{"compound": "Ti3ReS8", "space_group": "P-6m2", "system": "at 0.5 GPa", "method": "DFT-PBE", "largest spin moment on one atom [μB]": 0.003}
{"compound": "SrMn2As2", "space_group": "P-3m1", "method": "DFT-PBEsol", "remark": "not the ground state", "density of states within about 0.2 eV of the Fermi level [states/eV per atom]": 0.726, "largest spin moment on one atom [μB]": 2.287, "measured": "SrMn2As2 (trigonal CaAl2Si2-type, P-3m1): ordered moment = 3.6 μB (for Mn, neutron diffraction)"}
{"compound": "Al6PAs5", "space_group": "Cm, monoclinic", "method": "DFT-HSE06", "computed band gap [eV]": 2.08}
{"compound": "PbCdS2", "space_group": "R3m, rhombohedral", "system": "pressure: 6 GPa", "method": "PET-OMat-S (machine-learned potential)", "volume [Å³ per atom]": 27.1}